First-principles data

Calculations on Ag2O (Cmcm, No. 63) with DFT-HSE06 yield a volume of 16 A^3/atom. In the lab, Ag2O (Pn-3m) shows a volume of 17.50 Å³/atom (diffraction).
Calculations on RuIrNi2Si8 (P4/mmm, No. 123) with r²SCAN+SOC yield a volume of 14 A^3/atom.
With DFT-r2SCAN, we obtain for Mg2C (Fm-3m) (+2.25% biaxial strain in the (110) plane) a volume of 14 A^3/atom.
Calculations on La3FeNiAu2 (Cm, No. 8) with PET-OMat-S (machine-learned potential) (remark: not the ground state) yield a volume of 24 A^3/atom.
Calculations on Pd2CuIn (I4/mmm) with mBEEF yield a volume of 15 A^3/atom.
With MS1, we obtain for Nb2Tl (I4/mmm, No. 139) a volume of 19 A^3/atom.
Calculations on InGa3As2Sb2 (Amm2, No. 38) (4 GPa) with optB88-vdW yield a volume of 26 A^3/atom.
With DFT-r2SCAN, we obtain for NiAlGe (F-43m, No. 216) (16 GPa) a volume of 13 A^3/atom.
With DFT-PBEsol, we obtain for NbCuAg (P63/mmc, No. 194) a volume of 15 A^3/atom.
With MACE-MPA-0 (machine-learned potential), we obtain for PtCoGeSi (Pmn21, No. 31) a volume of 14 A^3/atom.
With r²SCAN+SOC, we obtain for Ti2Zr2N (P4/mmm, No. 123) a volume of 16 A^3/atom.
With DFT-PBEsol, we obtain for KAlSe2 (C2, No. 5) a volume of 34 A^3/atom.
Calculations on GdSnN (P4/nmm, No. 129) (0.5 GPa) with HSEsol yield a volume of 22 A^3/atom.
With DFT-HSE06, we obtain for ordered AlSe0.5S0.5 (P2/m, No. 10) a volume of 25 A^3/atom.
Calculations on Zr4TiVN6 (P3m1) with DFT-PBEsol yield a volume of 11 A^3/atom.
With DFT-r2SCAN, we obtain for ordered AlP0.75As0.25 (Pmm2, No. 25) a volume of 21 A^3/atom.
With DFT-PBEsol, we obtain for cubic double perovskite Sr2MnWO6 (Fm-3m, No. 225) (remark: doubtful) a volume of 11 A^3/atom. When Sr2MnWO6 (P21/c) is measured, the volume is 12.92 Å³/atom (diffraction).
Calculations on In2Ga5P6Sb (R3m, No. 160) with PET-OMAD-S (machine-learned potential) yield a volume of 23 A^3/atom.
Calculations on D022 VNi3 (I4/mmm, No. 139) ((001) in-plane biaxial strain of -0.75%) with r²SCAN+rVV10 yield a volume of 11 A^3/atom. When unstrained VNi3 (I4/mmm) is measured, the volume is 11.31 Å³/atom (diffraction).
Calculations on RbAg3Te2 (P-3m1, No. 164) with DFT-r2SCAN yield a volume of 37 A^3/atom. Experimentally, RbAg3Te2 (C2/m) has a volume of 28.47 Å³/atom (diffraction).
Calculations on Ca2Ti2SnSiO10 (C2, No. 5) with DFT-HSE06 yield a volume of 12 A^3/atom.
With r²SCAN+SOC, we obtain for ZrTaC (C2/m, No. 12) a volume of 15 A^3/atom.
Calculations on TlIn4Br5 (Immm, No. 71) with DFT-r2SCAN yield a volume of 37 A^3/atom.
With SevenNet-l3i5 (machine-learned potential), we obtain for LuPd2Ge2 (I4/mmm, No. 139) a volume of 18 A^3/atom.
With DFT-PBEsol, we obtain for Ga2AlBP4 (Amm2, No. 38) a volume of 18 A^3/atom.
With DFT-r2SCAN, we obtain for Al2CS (P-4m2) (at 1.5 GPa) a volume of 15 A^3/atom.
With DFT-r2SCAN, we obtain for Tl4Pt2S2TeSe (Cm) a volume of 27 A^3/atom.
With r²SCAN+SOC, we obtain for Cd4LaY (F-43m) a volume of 25 A^3/atom.
Calculations on SrLaGe4 (I-4m2, No. 119) with DFT-PBEsol yield a volume of 24 A^3/atom.
Calculations on AuPd4In (P3m1) with AM05 yield a volume of 16 A^3/atom.
Calculations on Sr2Mn2OTe2F2 (I4/mmm, No. 139) (-1.5% [110] uniaxial strain) with DFT-PBEsol yield a volume of 19 A^3/atom.
With DFT-r2SCAN, we obtain for InGaAlPAs2 (Cm, No. 8) a volume of 24 A^3/atom.